formula; space group; measured; method; V/N [Å3/atom]
LaPt3; Pm-3m; volume 16.91 Å³/atom (diffraction); HSE; 18.6